AgAu2Sn (space group F-43m)
functional: PBE
average volume per atom: 19.8 A^3/atom

tetragonal NiPtCo6Fe6 (space group P4mm, tetragonal), -1.5% uniaxial strain parallel to [100]
functional: MACE-MPA-0 (machine-learned potential)
average volume per atom: 11.9 A^3/atom

WTiV2O8 (space group P2/m), at 2 GPa
functional: PBE
average volume per atom: 10.6 A^3/atom

trigonal TiTa2Zr2Se10 (space group P3m1, trigonal)
functional: vdW-DF-cx
average volume per atom: 22.9 A^3/atom

1T-tin diselenide (space group P-3m1, trigonal)
functional: rev-vdW-DF2
average volume per atom: 26.3 A^3/atom
measured: volume = 25.73 Å³/atom (diffraction)

orthorhombic NbTiO4 (space group Cmmm, orthorhombic), +2% uniaxial strain parallel to [001]
functional: PET-OMat-S (machine-learned potential)
average volume per atom: 11.6 A^3/atom

triclinic H2ZnSO5 (space group P-1, triclinic), (100) in-plane biaxial strain of -3.6%
functional: r2SCAN
average volume per atom: 9.3 A^3/atom
measured: unstrained H2ZnSO5 (C2/c): volume = 9.83 Å³/atom (diffraction)

BaB2SnO6 (space group R-3)
functional: PBE
average volume per atom: 13.2 A^3/atom